Relaxed structures from a DFT study of interstitial W in Si2CN4 (Aea2)

They can include metastable forms and reference structures, such as a clean host or a free molecule. Learned potentials proposed many of the starting structures, and made any amorphous part.

A periodic cell (C12N48Si24W, charge +4, atomic moments summing to 1.7 μB), relaxed in r2SCAN:
85
Lattice="10.9346 0 0 5.4673 -6.963 -7.2743 5.4673 6.963 -7.2743" pbc="T T T"
C 16.035 -0.004 -14.351
N 13.529 -1.322 -12.434
C 13.483 -0.107 -12.093
N 19.403 -1.095 -11.93
N 13.419 1.051 -11.855
C 19.241 0.096 -11.848
N 19.09 1.287 -11.717
Si 7.684 -4.021 -9.733
Si 10.48 -2.815 -9.658
Si 15.88 -2.727 -9.672
Si 11.49 2.787 -9.698
Si 16.977 2.862 -9.699
Si 14.198 4.114 -9.719
Si 8.817 4.215 -9.732
Si 13.197 -4.192 -9.633
N 16.187 -1.081 -9.457
C 10.94 0 -9.395
C 16.518 0.073 -9.416
N 11.006 1.209 -9.381
N 10.866 -1.203 -9.349
N 16.86 1.234 -9.317
N 13.012 3.127 -8.953
N 15.724 3.759 -8.964
N 10.314 3.864 -8.979
N 11.657 -3.858 -8.93
N 17.127 -3.691 -8.95
N 8.955 -3.223 -8.934
N 14.378 -3.136 -8.934
N 7.555 3.37 -8.825
Si 11.523 -4.2 -7.257
Si 5.989 -4.064 -7.288
Si 8.78 -2.971 -7.251
Si 14.203 -2.767 -7.255
Si 7.71 2.561 -7.29
Si 13.194 2.839 -7.268
Si 10.452 4.151 -7.306
Si 15.881 4.166 -7.331
C 5.523 -6.909 -7.222
N 5.476 -5.73 -7.16
W 7.757 5.2 -7.22
N 5.692 5.773 -7.249
N 9.999 5.834 -7.078
N 11.089 -5.901 -7.032
N 13.797 -1.161 -6.956
C 8.165 -0.201 -6.992
C 13.648 0.036 -6.959
N 7.977 0.997 -7.006
N 8.335 -1.376 -6.913
N 13.49 1.234 -6.891
N 7.538 -3.958 -6.537
N 13.032 -3.83 -6.521
N 10.284 -3.291 -6.496
N 15.748 -3.103 -6.513
N 11.701 3.35 -6.513
N 6.346 3.408 -6.517
N 8.931 3.609 -6.514
N 14.433 3.843 -6.528
N 5.58 1.26 -4.886
Si 11.511 2.882 -4.852
Si 7.675 -4.18 -4.836
Si 13.194 -4.096 -4.83
Si 10.435 -2.796 -4.849
Si 5.005 -2.742 -4.84
Si 6.028 2.871 -4.822
Si 8.761 4.029 -4.785
Si 14.265 4.234 -4.845
N 10.716 -1.133 -4.659
C 5.5 0.063 -4.724
C 10.912 0.06 -4.684
N 11.093 1.26 -4.66
N 5.408 -1.125 -4.527
N 6.171 -3.803 -4.104
N 11.689 -3.712 -4.071
N 8.924 -3.254 -4.109
N 3.451 -3.045 -4.11
N 13.02 3.278 -4.116
N 4.841 3.852 -4.082
N 10.285 3.879 -4.089
N 7.551 3.118 -4.046
N 2.52 1.225 -2.334
C 8.263 -0.031 -2.157
C 2.652 0.066 -2.187
N 8.385 -1.232 -2.138
N 8.153 1.168 -2.094
N 2.727 -1.161 -1.914

A periodic cell (C12N48Si24W, charge +2), relaxed in r2SCAN with forces of up to 0.73 eV/Å left:
85
Lattice="10.9346 0 0 5.4673 -6.963 -7.2743 5.4673 6.963 -7.2743" pbc="T T T"
C 11.471 -0.119 -14.302
C 16.217 0.098 -14.317
C 13.528 0.06 -12.332
N 13.69 -1.233 -12.173
N 19.352 -1.102 -11.877
C 19.195 0.095 -11.911
N 19.042 1.29 -11.895
N 13.492 1.149 -11.721
Si 7.65 -4.099 -9.751
Si 13.133 -4.159 -9.659
Si 10.393 -2.799 -9.702
Si 15.873 -2.836 -9.688
Si 11.452 2.808 -9.684
Si 16.916 2.779 -9.733
Si 8.701 4.128 -9.68
Si 14.199 4.153 -9.696
C 16.444 -0.041 -9.492
N 16.564 1.157 -9.479
N 10.724 -1.171 -9.424
N 16.342 -1.241 -9.449
C 10.875 0.025 -9.407
N 11.009 1.223 -9.321
N 17.073 -3.866 -8.966
N 8.881 -3.224 -8.951
N 14.345 -3.138 -8.955
N 7.504 3.118 -8.952
N 10.236 3.848 -8.952
N 15.721 3.752 -8.953
N 11.609 -3.768 -8.943
N 12.963 3.205 -8.946
Si 5.978 -4.243 -7.277
Si 11.487 -4.058 -7.267
Si 8.689 -2.873 -7.273
Si 14.23 -2.751 -7.278
Si 7.631 2.676 -7.291
Si 13.137 2.884 -7.273
Si 15.93 4.043 -7.28
Si 10.361 4.2 -7.295
N 5.587 -5.914 -7.123
N 11.201 -5.772 -7
N 8.279 -1.247 -7.025
N 13.988 -1.093 -7.024
C 8.26 -0.048 -7.019
C 13.713 0.083 -7.006
N 8.259 1.167 -6.95
N 5.905 5.559 -7.022
N 10.18 5.942 -7.036
N 13.445 1.262 -6.924
W 7.976 5.991 -6.89
N 8.743 3.88 -6.564
N 7.505 -3.887 -6.532
N 12.971 -3.669 -6.52
N 15.707 -3.256 -6.521
N 10.211 -3.201 -6.521
N 6.116 2.964 -6.519
N 11.61 3.347 -6.527
N 14.378 3.881 -6.547
Si 13.135 -4.063 -4.854
Si 4.953 -2.834 -4.856
Si 11.463 2.871 -4.87
Si 14.219 4.232 -4.862
Si 7.658 -4.191 -4.828
Si 10.372 -2.787 -4.849
Si 5.952 2.739 -4.806
Si 8.684 4.071 -4.794
N 5.417 -1.227 -4.667
C 10.923 0.044 -4.684
N 11.115 1.237 -4.678
N 10.738 -1.147 -4.638
C 5.482 -0.031 -4.56
N 5.544 1.164 -4.38
N 6.128 -3.831 -4.09
N 11.61 -3.748 -4.11
N 8.863 -3.169 -4.101
N 3.396 -3.057 -4.088
N 7.485 3.121 -4.077
N 12.969 3.267 -4.129
N 4.784 3.813 -4.112
N 10.215 3.797 -4.109
N 2.583 1.16 -2.383
C 2.678 -0.006 -2.182
N 8.424 -1.179 -2.111
C 8.238 0.011 -2.13
N 8.05 1.202 -2.074
N 2.755 -1.203 -1.808

A periodic cell (C12N48Si24W, charge +2, atomic moments summing to 1.6 μB), relaxed in r2SCAN with forces of up to 0.63 eV/Å left:
85
Lattice="10.9346 0 0 5.4673 -6.963 -7.2743 5.4673 6.963 -7.2743" pbc="T T T"
C 11.357 -0.014 -14.378
C 16.186 0.071 -14.304
C 13.509 0.035 -12.354
N 13.661 -1.273 -12.161
N 19.337 -1.101 -11.853
C 19.184 0.096 -11.887
N 19.036 1.293 -11.87
N 13.469 1.102 -11.699
Si 7.648 -4.124 -9.747
Si 10.391 -2.805 -9.684
Si 15.865 -2.818 -9.687
Si 11.453 2.801 -9.675
Si 16.918 2.792 -9.721
Si 8.704 4.133 -9.668
Si 14.195 4.149 -9.702
Si 13.135 -4.161 -9.65
C 16.42 -0.019 -9.482
N 16.541 1.179 -9.454
N 10.705 -1.176 -9.386
N 16.314 -1.219 -9.449
C 10.87 0.019 -9.379
N 11.014 1.216 -9.301
N 17.073 -3.836 -8.962
N 11.608 -3.782 -8.936
N 8.883 -3.26 -8.944
N 14.341 -3.136 -8.945
N 7.51 3.115 -8.941
N 12.968 3.204 -8.942
N 10.243 3.848 -8.949
N 15.724 3.78 -8.95
Si 5.956 -4.163 -7.278
Si 11.48 -4.093 -7.262
Si 8.682 -2.914 -7.268
Si 14.204 -2.738 -7.27
Si 7.646 2.661 -7.284
Si 13.15 2.896 -7.268
Si 15.92 4.075 -7.28
Si 10.372 4.184 -7.285
N 5.457 -5.833 -7.12
N 11.185 -5.802 -7.002
N 8.24 -1.299 -7.015
N 13.926 -1.091 -7.013
C 8.2 -0.1 -7.017
C 13.694 0.093 -6.997
N 8.17 1.113 -6.959
N 5.868 5.647 -7.039
N 10.153 5.916 -7.009
N 13.466 1.279 -6.915
W 7.872 5.916 -6.854
N 7.487 -3.926 -6.524
N 12.966 -3.689 -6.515
N 10.202 -3.233 -6.516
N 15.698 -3.196 -6.51
N 6.139 3.038 -6.511
N 11.635 3.353 -6.519
N 8.808 3.793 -6.544
N 14.382 3.904 -6.537
Si 10.363 -2.799 -4.851
Si 11.473 2.863 -4.869
Si 7.649 -4.233 -4.816
Si 13.132 -4.06 -4.842
Si 4.949 -2.82 -4.832
Si 5.955 2.76 -4.804
Si 8.701 4.041 -4.79
Si 14.218 4.237 -4.846
N 10.714 -1.153 -4.655
C 10.908 0.038 -4.697
N 11.103 1.231 -4.69
N 5.417 -1.219 -4.606
C 5.473 -0.019 -4.554
N 5.526 1.182 -4.428
N 6.119 -3.846 -4.086
N 11.608 -3.741 -4.099
N 8.857 -3.198 -4.102
N 3.391 -3.052 -4.077
N 7.492 3.102 -4.069
N 12.977 3.257 -4.123
N 4.79 3.829 -4.101
N 10.23 3.79 -4.097
N 2.534 1.132 -2.403
N 8.417 -1.182 -2.132
C 2.647 -0.02 -2.138
C 8.237 0.009 -2.135
N 8.065 1.201 -2.059
N 2.737 -1.22 -1.774

A periodic cell (C12N48Si24W), relaxed in r2SCAN with forces of up to 0.60 eV/Å left:
85
Lattice="10.9346 0 0 5.4673 -6.963 -7.2743 5.4673 6.963 -7.2743" pbc="T T T"
C 11.48 0.004 -14.35
C 16.278 0.022 -14.306
C 13.564 0.12 -12.491
N 13.714 -1.191 -12.292
C 19.166 0.058 -11.869
N 19.298 -1.143 -11.834
N 19.028 1.256 -11.838
N 13.527 1.139 -11.741
Si 7.652 -4.26 -9.693
Si 13.13 -4.142 -9.679
Si 10.372 -2.837 -9.679
Si 15.87 -2.845 -9.682
Si 11.462 2.788 -9.682
Si 16.914 2.789 -9.708
Si 14.196 4.149 -9.697
Si 8.702 4.166 -9.652
N 16.256 -1.22 -9.45
C 16.397 -0.025 -9.473
N 10.724 -1.203 -9.411
C 10.902 -0.01 -9.402
N 16.549 1.17 -9.432
N 11.066 1.184 -9.318
N 17.056 -3.85 -8.954
N 7.509 3.099 -8.954
N 11.609 -3.796 -8.932
N 8.867 -3.253 -8.948
N 14.337 -3.156 -8.938
N 12.97 3.199 -8.934
N 10.247 3.799 -8.949
N 15.713 3.769 -8.941
Si 5.93 -4.277 -7.273
Si 11.486 -4.14 -7.256
Si 8.677 -2.935 -7.274
Si 14.211 -2.778 -7.259
Si 7.63 2.668 -7.29
Si 13.148 2.878 -7.257
Si 10.366 4.149 -7.285
Si 15.919 4.12 -7.266
N 5.358 -5.872 -7.096
N 11.264 -5.836 -7.005
N 8.304 -1.302 -6.991
N 13.881 -1.13 -7.016
C 8.202 -0.108 -7.022
C 13.688 0.062 -7.006
N 8.118 1.1 -6.986
N 5.809 5.646 -7.031
N 10.3 5.86 -7.005
W 7.823 5.954 -7.003
N 13.498 1.255 -6.937
N 8.808 3.749 -6.564
N 7.469 -3.898 -6.529
N 12.968 -3.715 -6.5
N 10.204 -3.268 -6.514
N 15.703 -3.204 -6.507
N 6.121 3.03 -6.52
N 11.625 3.298 -6.513
N 14.37 3.88 -6.524
Si 10.362 -2.82 -4.853
Si 7.651 -4.225 -4.838
Si 13.135 -4.09 -4.826
Si 4.944 -2.829 -4.836
Si 5.971 2.78 -4.816
Si 11.458 2.848 -4.847
Si 8.697 4.135 -4.843
Si 14.184 4.184 -4.825
N 10.737 -1.177 -4.664
C 10.896 0.02 -4.694
N 11.038 1.219 -4.696
N 5.4 -1.221 -4.582
C 5.508 -0.023 -4.549
N 5.639 1.173 -4.452
N 6.123 -3.842 -4.084
N 11.601 -3.767 -4.095
N 8.849 -3.172 -4.101
N 3.391 -3.074 -4.072
N 7.486 3.201 -4.079
N 12.961 3.199 -4.09
N 4.768 3.791 -4.094
N 10.212 3.802 -4.104
N 2.563 1.071 -2.318
C 8.237 0.009 -2.172
N 8.05 1.198 -2.196
N 8.416 -1.182 -2.096
N 2.795 -1.251 -1.712
C 2.627 0.07 -1.55

A periodic cell (C12N48Si24W, charge -2), relaxed in r2SCAN with forces of up to 0.63 eV/Å left:
85
Lattice="10.9346 0 0 5.4673 -6.963 -7.2743 5.4673 6.963 -7.2743" pbc="T T T"
C 10.943 0.037 -14.289
C 16.393 0.006 -14.333
N 13.576 1.244 -11.98
C 13.628 0.046 -11.933
C 19.093 -0.037 -11.856
N 18.939 1.164 -11.853
N 13.665 -1.164 -11.833
N 19.239 -1.24 -11.802
Si 7.646 -4.167 -9.7
Si 13.184 -4.211 -9.688
Si 10.403 -2.888 -9.716
Si 15.859 -2.756 -9.704
Si 11.479 2.777 -9.718
Si 16.902 2.885 -9.707
Si 8.742 4.124 -9.715
Si 14.141 4.228 -9.695
N 10.839 -1.258 -9.561
C 10.956 -0.058 -9.525
N 11.095 1.14 -9.46
N 16.473 1.259 -9.476
N 16.18 -1.131 -9.365
C 16.341 0.063 -9.444
N 11.647 -3.83 -8.958
N 17.077 -3.741 -8.965
N 8.896 -3.22 -8.957
N 14.344 -3.153 -8.965
N 12.989 3.122 -8.957
N 7.507 3.163 -8.952
N 10.251 3.744 -8.965
N 15.693 3.861 -8.945
Si 6.019 -4.093 -7.281
Si 11.456 -4.131 -7.26
Si 14.195 -2.824 -7.279
Si 8.761 -2.669 -7.291
N 8.476 -1.03 -7.284
Si 7.63 2.795 -7.258
Si 13.101 2.803 -7.272
Si 10.391 4.143 -7.298
Si 15.821 4.191 -7.261
N 10.777 5.773 -7.052
N 11.056 -5.759 -6.995
N 5.728 -5.747 -7.021
N 13.78 -1.207 -7.021
C 13.63 -0.013 -7.008
N 13.478 1.183 -6.949
N 5.245 5.817 -6.929
N 7.904 1.224 -6.765
N 8.855 3.849 -6.553
N 12.993 -3.814 -6.529
N 7.522 -3.666 -6.542
N 15.7 -3.188 -6.539
N 10.274 -3.122 -6.525
C 8.353 0.001 -6.535
N 6.106 3.212 -6.519
N 11.582 3.167 -6.53
N 14.31 3.782 -6.518
Si 7.7 -4.064 -4.876
Si 5.01 -2.733 -4.877
Si 5.978 2.746 -4.857
Si 11.32 2.74 -4.861
Si 8.735 4.23 -4.879
Si 13.147 -4.135 -4.84
Si 10.427 -2.664 -4.837
N 5.478 -1.155 -4.777
Si 14.134 4.083 -4.837
C 6.229 -0.129 -4.747
N 10.419 1.307 -4.672
N 10.866 -1.06 -4.572
W 8.171 0.85 -4.593
C 10.152 0.014 -4.532
N 5.951 1.132 -4.374
N 7.591 3.112 -4.162
N 6.167 -3.813 -4.113
N 11.637 -3.717 -4.103
N 3.466 -3.175 -4.119
N 8.9 -3.124 -4.101
N 12.909 3.063 -4.125
N 4.738 3.692 -4.111
N 10.261 3.94 -4.127
C 8.105 -0.1 -2.71
N 8.281 1.178 -2.355
C 2.707 -0.026 -2.174
N 2.929 -1.21 -2.133
N 2.483 1.158 -2.128
N 8.215 -1.175 -2.021

A periodic cell (C12N48Si24W, charge -2, atomic moments summing to 1.6 μB), relaxed in r2SCAN with forces of up to 0.17 eV/Å left:
85
Lattice="10.9346 0 0 5.4673 -6.963 -7.2743 5.4673 6.963 -7.2743" pbc="T T T"
C 10.926 0.037 -14.31
C 16.396 0.023 -14.326
C 13.624 0.027 -11.917
C 19.087 -0.009 -11.876
N 13.589 1.228 -11.934
N 18.925 1.189 -11.856
N 13.643 -1.184 -11.843
N 19.239 -1.21 -11.84
N 15.74 -2.991 -11.394
Si 7.651 -4.169 -9.704
Si 13.158 -4.225 -9.689
Si 10.406 -2.86 -9.71
Si 15.859 -2.768 -9.695
Si 11.488 2.788 -9.713
Si 16.939 2.865 -9.715
Si 8.756 4.117 -9.701
Si 14.187 4.182 -9.689
N 10.815 -1.233 -9.484
C 10.938 -0.035 -9.482
N 16.522 1.231 -9.521
C 16.346 0.042 -9.445
N 11.078 1.164 -9.441
N 16.138 -1.141 -9.321
N 11.642 -3.814 -8.959
N 17.085 -3.739 -8.96
N 8.902 -3.232 -8.967
N 14.359 -3.223 -8.953
N 7.545 3.115 -8.95
N 13.006 3.111 -8.954
N 10.276 3.771 -8.954
N 15.726 3.815 -8.944
Si 6.015 -4.094 -7.275
Si 11.45 -4.112 -7.261
Si 14.205 -2.83 -7.276
Si 8.735 -2.712 -7.3
N 8.372 -1.082 -7.303
Si 13.126 2.803 -7.263
Si 10.414 4.155 -7.284
Si 15.857 4.18 -7.273
Si 7.681 2.77 -7.25
N 13.771 -1.211 -7.08
N 5.665 -5.738 -7.038
N 11.058 -5.742 -6.999
C 13.624 -0.018 -7.028
N 5.264 5.811 -6.96
N 10.78 5.789 -7.032
N 13.464 1.175 -6.943
N 8.037 1.208 -6.704
N 12.991 -3.803 -6.531
N 7.527 -3.725 -6.536
N 15.72 -3.152 -6.528
N 10.26 -3.108 -6.537
C 8.217 -0.097 -6.505
N 6.157 3.226 -6.539
N 11.612 3.18 -6.522
N 8.884 3.837 -6.547
N 14.349 3.773 -6.519
Si 7.711 -4.085 -4.866
Si 10.429 -2.648 -4.855
Si 5.97 2.79 -4.882
Si 8.739 4.214 -4.873
Si 13.159 -4.109 -4.844
Si 5.019 -2.722 -4.85
Si 11.349 2.783 -4.844
Si 14.156 4.114 -4.845
N 5.45 -1.145 -4.66
N 10.842 -1.026 -4.66
C 6.122 -0.059 -4.636
C 10.165 0.074 -4.645
W 8.164 0.836 -4.584
N 5.694 1.185 -4.575
N 10.475 1.354 -4.6
N 7.583 3.104 -4.153
N 6.179 -3.823 -4.111
N 11.654 -3.682 -4.102
N 3.477 -3.168 -4.105
N 8.916 -3.134 -4.101
N 12.935 3.103 -4.118
N 4.766 3.774 -4.117
C 8.204 -0.184 -2.734
N 8.072 1.11 -2.442
C 2.691 -0.039 -2.183
N 2.474 1.148 -2.153
N 2.895 -1.226 -2.124
N 8.32 -1.208 -1.981

A periodic cell (C12N48Si24W, charge -4), relaxed in r2SCAN with forces of up to 0.18 eV/Å left:
85
Lattice="10.9346 0 0 5.4673 -6.963 -7.2743 5.4673 6.963 -7.2743" pbc="T T T"
C 11.701 -0.115 -14.308
C 13.714 -0.008 -12.482
N 18.948 1.246 -11.953
N 13.489 -1.245 -11.927
C 19.109 0.052 -11.897
N 19.261 -1.142 -11.768
N 13.615 1.099 -11.788
Si 7.635 -4.324 -9.686
Si 13.099 -4.117 -9.662
Si 15.856 -2.866 -9.695
Si 10.334 -2.788 -9.681
Si 16.895 2.796 -9.707
Si 14.214 4.167 -9.707
N 16.44 1.162 -9.559
Si 11.415 2.903 -9.648
Si 8.647 4.2 -9.614
C 16.363 -0.04 -9.528
N 16.305 -1.243 -9.431
N 10.647 -1.13 -9.419
C 10.859 0.063 -9.408
N 11.043 1.254 -9.311
N 17.029 -3.877 -8.954
N 8.83 -3.214 -8.963
N 7.491 2.995 -8.957
N 10.227 3.93 -8.96
N 11.595 -3.705 -8.923
N 14.319 -3.122 -8.931
N 12.947 3.295 -8.938
N 15.693 3.748 -8.921
N 11.796 5.953 -7.646
Si 10.422 4.755 -7.353
C 11.593 -6.826 -7.328
Si 5.953 -4.367 -7.275
Si 8.653 -2.944 -7.28
Si 14.237 -2.718 -7.257
Si 7.554 2.68 -7.255
Si 11.476 -4.072 -7.248
Si 13.052 3.014 -7.247
Si 15.929 4.157 -7.228
N 5.527 -5.974 -7.057
N 8.289 -1.315 -6.987
N 14.001 -1.027 -7.049
C 8.129 -0.125 -7.007
C 13.69 0.15 -7.049
N 7.973 1.067 -6.953
N 13.387 1.322 -7.005
W 8.08 5.874 -6.963
N 11.307 -5.707 -6.927
N 5.841 5.568 -6.946
N 7.465 -3.892 -6.52
N 12.951 -3.574 -6.487
N 15.7 -3.26 -6.514
N 10.189 -3.206 -6.523
N 5.983 2.899 -6.519
N 11.556 3.458 -6.519
N 8.626 3.728 -6.506
N 14.337 3.919 -6.51
Si 10.351 -2.797 -4.86
Si 11.393 2.925 -4.909
Si 7.697 -4.311 -4.838
Si 13.123 -4.058 -4.838
Si 4.947 -2.901 -4.832
C 10.877 0.054 -4.76
N 11.008 1.252 -4.804
Si 5.921 2.739 -4.804
Si 8.596 4.157 -4.843
Si 14.146 4.18 -4.815
N 5.37 -1.257 -4.653
N 10.73 -1.148 -4.712
C 5.437 -0.06 -4.537
N 5.523 1.136 -4.376
N 6.156 -3.862 -4.079
N 11.595 -3.734 -4.097
N 3.416 -3.159 -4.055
N 8.857 -3.181 -4.102
N 7.445 3.089 -4.064
N 12.919 3.186 -4.096
N 4.731 3.78 -4.079
N 10.147 3.787 -4.091
N 8.583 -1.105 -2.312
C 8.289 0.056 -2.192
N 2.54 1.066 -2.189
N 2.509 -1.289 -2.007
N 8.011 1.225 -2.048
C 2.705 -0.032 -1.498

A periodic cell (C12N48Si24W, charge +6), relaxed in r2SCAN with forces of up to 0.18 eV/Å left:
85
Lattice="10.9346 0 0 5.4673 -6.963 -7.2743 5.4673 6.963 -7.2743" pbc="T T T"
C 10.972 0.029 -14.279
C 16.192 -0.136 -14.002
N 19.36 -1.227 -11.771
N 13.707 -1.068 -11.757
C 19.195 -0.03 -11.786
C 13.588 0.159 -11.825
N 13.488 1.34 -11.831
N 19.014 1.162 -11.734
N 16.231 -1.172 -9.829
Si 7.633 -4.176 -9.695
Si 10.405 -2.881 -9.699
Si 15.838 -2.792 -9.704
Si 11.486 2.771 -9.731
Si 16.914 2.794 -9.692
Si 8.729 4.169 -9.707
Si 14.226 4.157 -9.702
Si 13.133 -4.049 -9.62
C 16.379 0.008 -9.594
N 10.886 -1.282 -9.479
C 11.016 -0.074 -9.515
N 11.153 1.129 -9.491
N 16.532 1.179 -9.349
N 17.043 -3.767 -8.978
N 8.876 -3.208 -8.969
N 7.536 3.127 -8.971
N 12.994 3.221 -8.97
N 10.26 3.767 -8.963
N 15.738 3.843 -8.967
N 11.59 -3.966 -8.933
N 14.332 -3.113 -8.916
Si 5.946 -4.112 -7.284
Si 8.749 -2.892 -7.314
Si 7.613 2.839 -7.329
Si 13.223 2.786 -7.312
Si 10.443 3.991 -7.324
Si 15.876 4.214 -7.284
Si 11.47 -4.265 -7.241
Si 14.143 -2.81 -7.216
N 8.49 -1.138 -7.104
N 11.051 -5.991 -6.96
N 5.62 -5.736 -6.996
C 13.624 -0.031 -6.991
N 13.558 1.174 -7.004
N 5.399 5.787 -6.957
N 13.664 -1.234 -6.888
C 8.334 0.015 -6.947
N 8.287 1.266 -6.689
N 6.124 3.134 -6.562
N 11.678 3.133 -6.559
N 12.984 -3.924 -6.524
N 7.466 -3.683 -6.539
N 10.239 -3.285 -6.53
N 15.686 -3.122 -6.529
N 14.37 3.815 -6.541
N 10.355 5.622 -6.483
N 8.915 3.601 -6.401
Si 9.278 4.88 -5.232
Si 7.634 -3.996 -4.863
Si 10.429 -2.902 -4.868
Si 4.902 -2.785 -4.863
Si 5.944 2.781 -4.903
Si 11.526 2.817 -4.896
Si 14.198 4.133 -4.859
Si 13.173 -4.203 -4.819
N 10.831 -1.167 -4.763
C 10.802 0.008 -4.751
W 8.656 1.968 -4.799
C 5.841 -0.03 -4.714
N 6.4 1.099 -4.717
N 10.626 1.272 -4.697
N 5.331 -1.095 -4.645
N 10.123 3.685 -4.186
N 11.631 -3.817 -4.095
N 6.142 -3.689 -4.095
N 3.396 -3.113 -4.112
N 8.889 -3.04 -4.126
N 12.967 3.13 -4.114
N 7.479 3.226 -4.071
N 4.743 3.617 -4.085
N 8.432 1.328 -2.799
C 8.479 0.105 -2.456
N 8.487 -1.052 -2.226
N 2.471 1.151 -2.198
C 2.695 -0.029 -2.126
N 2.918 -1.212 -1.987

A periodic cell (C12N48Si24W, charge -3, atomic moments summing to 0.8 μB), relaxed in r2SCAN with forces of up to 0.21 eV/Å left:
85
Lattice="10.9346 0 0 5.4673 -6.963 -7.2743 5.4673 6.963 -7.2743" pbc="T T T"
C 10.914 0.044 -14.34
C 16.396 0.029 -14.309
N 19.237 -1.173 -11.875
C 13.58 -0.016 -11.911
C 19.114 0.032 -11.892
N 13.534 1.186 -11.93
N 18.981 1.233 -11.857
N 13.606 -1.229 -11.836
N 15.73 -2.997 -11.397
Si 13.155 -4.284 -9.694
Si 7.655 -4.153 -9.708
Si 10.416 -2.854 -9.702
Si 15.845 -2.78 -9.699
Si 11.478 2.793 -9.72
Si 16.956 2.855 -9.72
Si 8.762 4.138 -9.696
Si 14.187 4.152 -9.696
N 16.576 1.206 -9.557
C 10.92 -0.029 -9.455
C 16.355 0.027 -9.458
N 11.027 1.174 -9.45
N 10.827 -1.231 -9.418
N 16.102 -1.146 -9.324
N 11.646 -3.826 -8.958
N 17.09 -3.724 -8.959
N 8.913 -3.24 -8.961
N 14.351 -3.249 -8.96
N 7.555 3.121 -8.952
N 13.003 3.082 -8.955
N 10.282 3.786 -8.948
N 15.726 3.776 -8.944
Si 6.005 -4.081 -7.273
Si 11.463 -4.104 -7.258
Si 14.217 -2.818 -7.289
Si 8.732 -2.715 -7.295
N 8.351 -1.092 -7.322
Si 13.125 2.812 -7.258
Si 10.401 4.16 -7.275
Si 15.869 4.17 -7.28
Si 7.679 2.735 -7.245
N 5.613 -5.723 -7.051
N 13.774 -1.196 -7.125
N 11.104 -5.742 -6.978
C 13.62 -0.006 -7.035
N 5.289 5.812 -7.01
N 10.732 5.803 -7.013
N 13.443 1.182 -6.926
N 8.031 1.184 -6.701
N 7.53 -3.757 -6.538
N 13.001 -3.775 -6.529
N 10.262 -3.118 -6.532
N 15.73 -3.117 -6.524
C 8.217 -0.14 -6.463
N 6.16 3.223 -6.538
N 11.618 3.211 -6.519
N 8.878 3.816 -6.543
N 14.353 3.785 -6.522
Si 7.696 -4.108 -4.863
Si 5.913 2.749 -4.881
Si 8.716 4.166 -4.868
Si 13.184 -4.067 -4.842
Si 5.055 -2.627 -4.845
Si 10.432 -2.648 -4.85
Si 11.37 2.792 -4.842
Si 14.173 4.146 -4.846
N 5.609 -1.117 -4.661
N 10.856 -1.036 -4.644
C 6.146 0.085 -4.629
C 10.191 0.084 -4.632
W 8.214 0.774 -4.582
N 5.393 1.196 -4.606
N 10.584 1.347 -4.592
N 7.568 3.03 -4.166
N 6.167 -3.819 -4.115
N 11.668 -3.68 -4.103
N 8.926 -3.183 -4.104
N 3.487 -3.112 -4.105
N 12.945 3.156 -4.112
N 4.785 3.846 -4.118
C 8.215 -0.239 -2.768
N 8.08 1.064 -2.419
C 2.682 -0.025 -2.176
N 2.451 1.157 -2.164
N 2.892 -1.212 -2.088
N 8.32 -1.247 -1.976

A periodic cell (C12N48Si24W, charge -1, atomic moments summing to 0.9 μB), relaxed in r2SCAN with forces of up to 0.59 eV/Å left:
85
Lattice="10.9346 0 0 5.4673 -6.963 -7.2743 5.4673 6.963 -7.2743" pbc="T T T"
C 10.942 0.007 -14.286
C 16.382 0.024 -14.341
C 19.094 -0.057 -11.876
C 13.621 0.08 -11.89
N 18.867 1.129 -11.883
N 13.54 1.277 -11.878
N 19.317 -1.246 -11.812
N 13.68 -1.13 -11.837
N 15.737 -2.996 -11.391
Si 7.651 -4.173 -9.698
Si 13.172 -4.191 -9.685
Si 10.397 -2.87 -9.713
Si 15.865 -2.766 -9.686
Si 11.483 2.804 -9.714
Si 16.905 2.851 -9.713
Si 8.717 4.092 -9.697
Si 14.176 4.227 -9.705
N 10.818 -1.236 -9.58
C 10.954 -0.037 -9.563
N 11.108 1.161 -9.523
N 16.474 1.229 -9.483
C 16.344 0.035 -9.42
N 16.189 -1.157 -9.299
N 11.637 -3.82 -8.968
N 17.074 -3.769 -8.958
N 8.888 -3.208 -8.961
N 12.996 3.148 -8.966
N 10.245 3.754 -8.961
N 15.71 3.833 -8.953
N 14.348 -3.169 -8.949
N 7.511 3.112 -8.943
Si 6.008 -4.127 -7.276
Si 11.435 -4.122 -7.273
Si 14.177 -2.824 -7.271
Si 8.723 -2.688 -7.289
Si 7.698 2.77 -7.253
Si 13.114 2.814 -7.283
Si 10.404 4.163 -7.295
Si 15.856 4.164 -7.279
N 8.348 -1.072 -7.201
N 10.797 5.788 -7.06
N 5.648 -5.762 -7.008
N 11.015 -5.739 -7.006
N 13.79 -1.206 -7.003
C 13.616 -0.013 -7.017
N 13.455 1.181 -6.976
N 5.32 5.775 -6.935
N 8.159 1.25 -6.691
N 10.255 -3.107 -6.551
N 12.973 -3.817 -6.533
N 7.515 -3.725 -6.548
N 15.7 -3.177 -6.528
N 6.142 3.164 -6.544
N 11.605 3.193 -6.524
N 14.348 3.761 -6.525
N 8.87 3.879 -6.548
C 8.267 -0.061 -6.424
Si 13.091 -4.177 -4.851
Si 7.705 -4.045 -4.874
Si 4.903 -2.842 -4.852
Si 10.432 -2.653 -4.869
Si 6.026 2.801 -4.883
Si 8.749 4.271 -4.876
Si 11.373 2.81 -4.844
Si 14.171 4.081 -4.848
N 10.962 -1.062 -4.666
N 5.146 -1.152 -4.607
C 5.599 -0.047 -4.626
C 10.299 0.038 -4.638
W 8.445 0.968 -4.576
N 6.082 1.09 -4.587
N 10.577 1.338 -4.567
N 7.589 3.163 -4.152
N 6.175 -3.727 -4.107
N 11.604 -3.732 -4.108
N 3.416 -3.255 -4.098
N 8.903 -3.087 -4.12
N 12.942 3.097 -4.119
N 4.761 3.651 -4.107
C 8.247 -0.119 -2.777
N 8.182 1.176 -2.432
N 2.878 -1.237 -2.178
C 2.692 -0.045 -2.198
N 2.52 1.149 -2.152
N 8.29 -1.162 -2.037
